{"compound": "B2 ScAl", "space_group": "Pm-3m", "system": "+1.5% biaxial strain in the (111) plane", "method": "PBEsol", "minimum optical phonon frequency ω_min at the Γ point (imaginary modes negative) [cm^-1]": 271.5}
{"compound": "HgSTeZn", "space_group": "P3m1", "system": "at p = 4.5 GPa", "method": "Stillinger-Weber (force field)", "minimum optical phonon frequency ω_min at the Γ point (imaginary modes negative) [cm^-1]": 65.38}
{"compound": "B2 TiZn", "space_group": "Pm-3m", "system": "under biaxial strain of -1.6% in the (001) plane", "method": "PBEsol", "minimum optical phonon frequency ω_min at the Γ point (imaginary modes negative) [cm^-1]": 236.8}
{"compound": "molybdenum disulphide", "system": "sheet, in the MoSe₂ lattice", "method": "PET-OMat-S (machine-learned potential)", "minimum optical phonon frequency ω_min at the Γ point (imaginary modes negative) [cm^-1]": 261.5}
{"compound": "scandia", "space_group": "R-3c", "method": "PBEsol", "minimum optical phonon frequency ω_min at the Γ point (imaginary modes negative) [cm^-1]": 205.4, "direction-averaged optical dielectric constant": 4.827, "experimental value": "Sc2O3 (Ia-3): electronic permittivity = 4 (square of refractive index)"}
{"compound": "AlGaN₂", "space_group": "P3m1", "system": "at p = 0.5 GPa", "method": "PBE", "minimum optical phonon frequency ω_min at the Γ point (imaginary modes negative) [cm^-1]": 182.6, "direction-averaged optical dielectric constant": 5.149, "experimental value": "Al0.5Ga0.5N (alloy, P63mc): electronic permittivity = 4.4 (film, in the basal plane, infrared ellipsometry)"}
{"compound": "Cl₃Si", "space_group": "C2/m", "method": "LDA", "minimum optical phonon frequency ω_min at the Γ point (imaginary modes negative) [cm^-1]": 32.96}
{"compound": "AsGa₂InP₂", "space_group": "Imm2", "method": "PBE", "minimum optical phonon frequency ω_min at the Γ point (imaginary modes negative) [cm^-1]": 62.25}
{"compound": "Ge6SSe5", "space_group": "C2/m", "method": "PET-OMat-S (machine-learned potential)", "minimum optical phonon frequency ω_min at the Γ point (imaginary modes negative) [cm^-1]": -114.3}
{"compound": "beta-indium monoselenide", "space_group": "P6₃/mmc", "system": "at p = 2 GPa", "method": "LDA", "minimum optical phonon frequency ω_min at the Γ point (imaginary modes negative) [cm^-1]": 26.21}
{"compound": "NbO₈Ru₂W", "space_group": "P2/m", "method": "PET-OMat-S (machine-learned potential)", "remark": "doubtful: it relaxed to a cell whose proportions differ from the given one's by over 8%", "minimum optical phonon frequency ω_min at the Γ point (imaginary modes negative) [cm^-1]": -87.51}
{"compound": "Ga4PAs2Sb", "space_group": "Pmm2", "method": "PET-OMAD-S (machine-learned potential)", "minimum optical phonon frequency ω_min at the Γ point (imaginary modes negative) [cm^-1]": 56.41}
{"compound": "wurtzite magnesium telluride", "space_group": "P6₃mc", "system": "ε = +3% along [1-100], all other strain components zero", "method": "PBEsol", "minimum optical phonon frequency ω_min at the Γ point (imaginary modes negative) [cm^-1]": 38.28, "direction-averaged optical dielectric constant": 5.575, "direction-averaged n(0)": 2.361}
{"compound": "D022 TiAl3", "space_group": "I4/mmm", "system": "-0.8% uniaxial strain along [110]", "method": "EAM (force field)", "remark": "doubtful: it relaxed to a cell whose proportions differ from the given one's by over 8%", "minimum optical phonon frequency ω_min at the Γ point (imaginary modes negative) [cm^-1]": 158.9}
{"compound": "MoSe₄W", "space_group": "P-6m2", "system": "under biaxial strain of +2.25% in the (0001) plane", "method": "rev-vdW-DF2", "minimum optical phonon frequency ω_min at the Γ point (imaginary modes negative) [cm^-1]": 14.35}
{"compound": "CuIr", "space_group": "P-6m2", "system": "under biaxial strain of +1.5% in the (0001) plane", "method": "PBEsol", "minimum optical phonon frequency ω_min at the Γ point (imaginary modes negative) [cm^-1]": 111.3}